1. Fe2S3 (R-3c), +1.5% uniaxial strain along [0001]: PET-MAD-S 1.6 (machine-learned potential) E_strained − E_unstrained 0.957 meV atom⁻¹, longitudinal stress in uniaxial tension (+) or compression (−) 1.459 GPa
2. wurtzite indium monoantimonide: DFT-LDA (remark: without LO-TO splitting) highest-frequency Γ mode without LO–TO splitting 180 cm-1 [measured: InSb (zinc blende, F-43m): highest zone-centre phonon = 180 cm⁻¹ (Raman spectroscopy)]
3. In4TeSeS2 (#156): PBE+D3(BJ) atomic volume 29.2 Å3/atom
4. Ba2Mn2Sb3Bi (I4mm): GGA-PBE net magnetization 0.00 Bohr magnetons per atom
5. Al3InN4 (#221): PET-MAD-S 1.6 (machine-learned potential) VRH shear modulus G 171.6 GPa, VRH Young's modulus 420.4 GPa, elastic tensor component C11 391.6 GPa, elastic tensor component C12 185.9 GPa, elastic tensor component C44 241.8 GPa
6. PtSn4 (#68), -3% uniaxial deformation along [001]: GGA-PBEsol atomic volume 23.2 Å3/atom [measured: unstrained PtSn4 (Ccce): volume = 23.39 Å³/atom (diffraction)]
7. HfSnS2Se2 (#156), -1.5% uniaxial deformation along [11-20]: r2SCAN+D3(BJ) (remark: without LO-TO splitting) highest-frequency Γ mode without LO–TO splitting 336 cm-1
8. Au5Ag2 (R-3m), +0.75% biaxial strain in the (0001) plane: EAM (force field) E_strained − E_unstrained 1.151 meV atom⁻¹, mean in-plane normal stress in the tension-positive convention 1.437 GPa
9. Sr2NbInO6 (Fm-3m), at 3 GPa: HSE06@PBE theoretical direct gap Eg,dir 5.697 eV
10. BaSn3O4, sheet: HSE06@PBE (remark: doubtful) electron affinity 1.08 eV
11. carborundum (#156): revPBE theoretical direct gap Eg,dir 2.909 eV [measured: SiC (cubic, F-43m): smallest direct gap = 6.0 eV (300 K)]
12. Au5Ag (#10), ε_biax = +2.4% in the (001) plane: GGA-PBEsol electronic density of states near the Fermi level (within about 0.2 eV) 0.261 states/eV per atom, mean in-plane normal stress in the tension-positive convention 5.156 GPa
13. zinc silicon nitride (#156), ε_biax = -0.75% in the (0001) plane: GGA-PBEsol strain component in the direction normal to (0001) 0.345 %
14. Ti4S2Se3Te3 (#156): PBE+D3(BJ) atomic volume 22.3 Å3/atom
15. CaPbHfTiO6 (#6), external pressure of 3 GPa: r2SCAN meta-GGA (remark: doubtful: the cells may differ in a second way, such as a distortion that only some of them made, so their differences needn't come from the stated change) maximum distance from O to its first-shell neighbors 2.201 Å, ΔV/V -3.089 %
16. BiSeCl (Pnma): GGA-PBE electron effective mass 0.33 mₑ
17. titanium(IV) oxide (#154): GGA-PBEsol atomic volume 19.7 Å3/atom [measured: TiO2 (P42/mnm): volume = 10.41 Å³/atom (diffraction)]
18. alpha-AuO2F6, ε_biax = +3% in the (001) plane: rev-vdW-DF2 (remark: doubtful: the average over energy may be far from the value at the Fermi level itself, and can even change the other way) electronic density of states near the Fermi level (within about 0.2 eV) 1.037 states/eV per atom
19. Li2TaNbO6 (#148): HSE06@PBE theoretical band gap 4.73 eV
20. Mg2HfTiO6 (#25): HSE06 hybrid DFT theoretical band gap 4.16 eV
21. Sc4YAl2N7 (#160): PET-OMat-S+D3(BJ) (machine-learned potential) bulk modulus B0 205 GPa
22. Ge2S3Te (#156): optB88-vdW atomic volume 22.9 Å3/atom
23. bcc elemental iron (#229), external pressure of 2 GPa: GGA-PBE electronic density of states near the Fermi level (within about 0.2 eV) 0.966 states/eV per atom, mean Fermi velocity ⟨vF⟩ 3.982 10⁵ m/s, degree of spin polarisation around EF 46.16 %, VRH shear modulus G 88.54 GPa, VRH Young's modulus 232.4 GPa, elastic tensor component C11 297.6 GPa [measured: Fe (bcc, Im-3m) at ambient pressure: Young's modulus = 200 GPa (average), C11 = 228 GPa (single crystal, 298 K); Fe (α, Im-3m) at ambient pressure: shear modulus = 80 GPa (298 K)]
24. calcium selenogallate (#82): PET-OMAD-S (machine-learned potential) bulk modulus B0 27 GPa